First-principles data

DFT-LDA gives lonsdaleite-type Sn an elastic constant C33 of 101.6 GPa and an elastic constant C44 of 22.61 GPa.
DFT-LDA predicts that tetragonal ZrGeO₄ [I4̄m2] has an elastic constant C33 of 274.1 GPa, an elastic constant C44 of 37.86 GPa, a Poisson's ratio (Hill average) of 0.367, a longitudinal speed of sound in a polycrystal of 7.188 km/s, a transverse speed of sound in a polycrystal of 3.293 km/s and an elastic Debye temperature of 480.1 K.
Experiment gives GaAs (F-43m) a Poisson's ratio of 0.24, a Knoop hardness of 750 kgf/mm² (50 g load), a longitudinal speed of sound of 5.15 km/s and a transverse speed of sound of 3.35 km/s (single crystal, 300 K, piezoelectrically active shear mode). DFT-LDA predicts that wurtzite GaAs [P63mc] has an elastic constant C33 of 163.4 GPa, an elastic constant C44 of 36.82 GPa, a Poisson's ratio (Hill average) of 0.244, a Vickers hardness (empirical estimate) of 6.850 GPa, a longitudinal speed of sound in a polycrystal of 4.977 km/s and a transverse speed of sound in a polycrystal of 2.895 km/s.
rVV10 gives trigonal ZrSn₃Se₈ [P3̄m1] an elastic constant C33 of 34.93 GPa, an elastic constant C44 of 8.80 GPa and a Poisson's ratio (Hill average) of 0.279.
AM05 gives tetragonal PbCu₂S₂ [I4/mmm] an elastic constant C33 of 116.9 GPa, an elastic constant C44 of 22.49 GPa, a Poisson's ratio (Hill average) of 0.343, a longitudinal speed of sound in a polycrystal of 3.928 km/s, a transverse speed of sound in a polycrystal of 1.920 km/s and an elastic Debye temperature of 247.3 K.
As measured, C (cubic, Fd-3m) has a Poisson's ratio of 0.0704 (298 K). As measured, C (diamond, Fd-3m) has a Knoop hardness of 68.65 GPa (natural), a longitudinal speed of sound of 18000 m/s and a transverse speed of sound of 12.8 km/s. DFT (PBEsol) predicts that lonsdaleite (C) [P6₃/mmc] has an elastic constant C33 of 1337 GPa, an elastic constant C44 of 462.0 GPa, a Poisson's ratio (Hill average) of 0.076, a Vickers hardness (empirical estimate) of 80.45 GPa, a longitudinal speed of sound in a polycrystal of 18.12 km/s and a transverse speed of sound in a polycrystal of 12.27 km/s.
DFT (PBEsol) predicts that rhombohedral KNbS₃ [R3m] has an elastic constant C33 of 78.38 GPa, an elastic constant C44 of 11.64 GPa, a Poisson's ratio (Hill average) of 0.349, a longitudinal speed of sound in a polycrystal of 4.950 km/s, a transverse speed of sound in a polycrystal of 2.381 km/s and an elastic Debye temperature of 280.8 K.
DFT (PBEsol) gives tetragonal In₂BSb₃ [I4̄m2] an elastic constant C33 of 88.12 GPa and an elastic constant C44 of 28.65 GPa.
r2SCAN meta-GGA gives rhombohedral NaSbSe₂ [R3̄m] an elastic constant C33 of 56.46 GPa, an elastic constant C44 of 24.21 GPa, a Poisson's ratio (Hill average) of 0.243, a longitudinal speed of sound in a polycrystal of 3.873 km/s, a transverse speed of sound in a polycrystal of 2.257 km/s and an elastic Debye temperature of 252.1 K.
r2SCAN meta-GGA gives tetragonal ordered Al₀.₅Ga₀.₅N [P4/mmm] an elastic constant C33 of 409.6 GPa, an elastic constant C44 of 277.0 GPa, a Poisson's ratio (Hill average) of 0.203, a longitudinal speed of sound in a polycrystal of 9.410 km/s, a transverse speed of sound in a polycrystal of 5.742 km/s and an elastic Debye temperature of 913.3 K.
DFT (PBEsol) gives Ge5SiN8 [I-4] an elastic constant C33 of 287.4 GPa, an elastic constant C44 of 156.9 GPa, a Poisson's ratio (Hill average) of 0.277, a Vickers hardness (empirical estimate) of 16.07 GPa, a longitudinal speed of sound in a polycrystal of 7.976 km/s and a transverse speed of sound in a polycrystal of 4.429 km/s.
DFT (PBEsol) gives hexagonal ordered Sn₀.₅Ge₀.₅ [P6₃mc] an elastic constant C33 of 116.9 GPa, an elastic constant C44 of 25.82 GPa, a Poisson's ratio (Hill average) of 0.250, a Vickers hardness (empirical estimate) of 4.818 GPa, a longitudinal speed of sound in a polycrystal of 4.144 km/s and a transverse speed of sound in a polycrystal of 2.394 km/s.
rVV10 gives trigonal Ga₄TeSeS₂ [P3m1] an elastic constant C33 of 37.73 GPa and an elastic constant C44 of 9.27 GPa.
DFT (PBEsol) gives Ge3Si [P-4m2] an elastic constant C33 of 127.1 GPa, an elastic constant C44 of 64.11 GPa, a Poisson's ratio (Hill average) of 0.217, a Vickers hardness (empirical estimate) of 7.935 GPa, a longitudinal speed of sound in a polycrystal of 5.622 km/s and a transverse speed of sound in a polycrystal of 3.379 km/s.
Experiment gives MgSiN2 (Pna21) a Poisson's ratio of 0.246 (powder), a longitudinal speed of sound of 10.33 km/s (polycrystal), a transverse speed of sound of 5.99 km/s (polycrystal) and a Debye temperature of 900 K (polycrystal, from elastic constants). DFT (PBE) gives MgSiN2 [P3m1] an elastic constant C33 of 309.2 GPa, an elastic constant C44 of 58.89 GPa, a Poisson's ratio (Hill average) of 0.268, a longitudinal speed of sound in a polycrystal of 9.243 km/s, a transverse speed of sound in a polycrystal of 5.204 km/s and an elastic Debye temperature of 772.8 K.
DFT (PBEsol) predicts that trigonal Al₃SbAs₂ [P3m1] (fixed Ga₃SbAs₂ cell) has an elastic constant C33 of 131.4 GPa, an elastic constant C44 of 30.60 GPa, a Poisson's ratio (Hill average) of 0.281, a longitudinal speed of sound in a polycrystal of 5.383 km/s, a transverse speed of sound in a polycrystal of 2.972 km/s and an elastic Debye temperature of 338.9 K.
DFT-LDA gives trigonal CuBe₂As₂ [P3̄m1] an elastic constant C33 of 186.6 GPa, an elastic constant C44 of 35.03 GPa, a Poisson's ratio (Hill average) of 0.332, a longitudinal speed of sound in a polycrystal of 5.240 km/s, a transverse speed of sound in a polycrystal of 2.630 km/s and an elastic Debye temperature of 366.6 K.
PW91 gives ScInN2 [P4/mmm] an elastic constant C33 of 279.7 GPa and an elastic constant C44 of 127.8 GPa.
DFT (PBE) predicts that Cu2AlGaO4 [P-3m1] has an elastic constant C33 of 485.6 GPa, an elastic constant C44 of 33.77 GPa, a Poisson's ratio (Hill average) of 0.313, a longitudinal speed of sound in a polycrystal of 6.724 km/s, a transverse speed of sound in a polycrystal of 3.509 km/s and an elastic Debye temperature of 528.0 K.
In experiments on Bi2Te3 (R-3m), the C33 is 47.68 GPa (single crystal, 300 K) and the C44 is 27.38 GPa (single crystal, 300 K, sound velocity). PBE+D3(BJ) predicts that Bi2Te3 [R-3m] has an elastic constant C33 of 50.48 GPa, an elastic constant C44 of 35.27 GPa and a Poisson's ratio (Hill average) of 0.245.
r2SCAN meta-GGA predicts that hexagonal Na₂S [P6₃/mmc] has an elastic constant C33 of 34.88 GPa and an elastic constant C44 of 21.42 GPa.
DFT (PBEsol) gives tetragonal ordered AlP₀.₅As₀.₅ [P4̄m2] an elastic constant C33 of 117.3 GPa, an elastic constant C44 of 55.12 GPa, a Poisson's ratio (Hill average) of 0.273, a Vickers hardness (empirical estimate) of 6.413 GPa, a longitudinal speed of sound in a polycrystal of 6.661 km/s and a transverse speed of sound in a polycrystal of 3.723 km/s.
DFT (PBEsol) predicts that hexagonal TaP [P6̄m2] has an elastic constant C33 of 447.9 GPa and an elastic constant C44 of 215.4 GPa.
DFT (PBEsol) predicts that tetragonal SrPbHf₂O₆ [P4/mmm] has an elastic constant C33 of 365.9 GPa, an elastic constant C44 of 77.32 GPa, a Poisson's ratio (Hill average) of 0.267, a longitudinal speed of sound in a polycrystal of 5.867 km/s, a transverse speed of sound in a polycrystal of 3.308 km/s and an elastic Debye temperature of 456.9 K.
DFT (PBE) predicts that hexagonal TiAs [P6₃/mmc] (input structure in space group P63/mmc) has an elastic constant C33 of 197.5 GPa, an elastic constant C44 of 114.4 GPa, a Poisson's ratio (Hill average) of 0.248, a longitudinal speed of sound in a polycrystal of 6.059 km/s, a transverse speed of sound in a polycrystal of 3.506 km/s and an elastic Debye temperature of 446.6 K.
Measurements on MgO (Fm-3m) find a Debye temperature of 946 K (calorimetric, low-temperature limit). Measurements on MgO (periclase, Fm-3m) find a longitudinal speed of sound of 9.692 km/s (single crystal, 298 K, isotropic average from single-crystal data) and a transverse speed of sound of 5.964 km/s (polycrystal, 307.6 K). Measurements on MgO (phase not stated) find a Poisson's ratio of 0.18 (zero pressure). DFT (PBEsol) gives wurtzite MgO [P63mc] an elastic constant C33 of 105.4 GPa, an elastic constant C44 of 61.56 GPa, a Poisson's ratio (Hill average) of 0.339, a longitudinal speed of sound in a polycrystal of 7.722 km/s, a transverse speed of sound in a polycrystal of 3.811 km/s and an elastic Debye temperature of 559.0 K.
In the lab, unstrained Ga2O3 (C2/m) shows a Debye temperature of 738 K. In the lab, unstrained Ga2O3 (β, C2/m) shows a Poisson's ratio of 0.295 (single crystal). DFT (PBE) gives Ga2O3 [R-3] (on the lattice of Al2O3) an elastic constant C33 of 364.8 GPa, an elastic constant C44 of 88.02 GPa, a Poisson's ratio (Hill average) of 0.330, a longitudinal speed of sound in a polycrystal of 8.036 km/s, a transverse speed of sound in a polycrystal of 4.051 km/s and an elastic Debye temperature of 645.0 K.
DFT (PBEsol) gives hexagonal ordered Hf₀.₅Zr₀.₅N [P6̄m2] an elastic constant C33 of 562.7 GPa, an elastic constant C44 of 128.4 GPa, a Drude plasma energy (mean over directions) of 5.018 eV, a Drude plasma energy (in the basal plane) of 3.532 eV, a Drude plasma energy (along c) of 7.113 eV and a resistivity times mean free path, ρλ (mean over directions) of 13.34 10⁻¹⁶ Ω m².
DFT (PBE) gives rhombohedral LuGaAl₂O₆ [R3] an elastic constant C33 of 287.0 GPa, an elastic constant C44 of 80.37 GPa, a Poisson's ratio (Hill average) of 0.292, a longitudinal speed of sound in a polycrystal of 6.832 km/s, a transverse speed of sound in a polycrystal of 3.701 km/s and an elastic Debye temperature of 566.8 K.
PBE+D3(BJ) gives 4H-GaSe an elastic constant C33 of 38.96 GPa and an elastic constant C44 of 10.17 GPa.
DFT (PBEsol) gives trigonal Ba₃ZrTi₂O₉ [P3̄m1] an elastic constant C33 of 315.6 GPa and an elastic constant C44 of 108.7 GPa.
In the lab, GaN (P63mc) shows a C33 of 398 GPa (single crystal, 300 K), a C44 of 105 GPa (wurtzite), a Poisson's ratio of 0.18 (single crystal, 298 K), a microindentation hardness of 10.2 GPa (wurtzite), a longitudinal speed of sound of 7.799 km/s (single crystal, average of measured single-crystal elastic constants) and a transverse speed of sound of 4.44 km/s (from the single-crystal elastic constants). DFT (PBE) gives wurtzite GaN [P6₃mc] an elastic constant C33 of 353.9 GPa, an elastic constant C44 of 89.22 GPa, a Poisson's ratio (Hill average) of 0.246, a Vickers hardness (empirical estimate) of 15.76 GPa, a longitudinal speed of sound in a polycrystal of 7.240 km/s and a transverse speed of sound in a polycrystal of 4.203 km/s.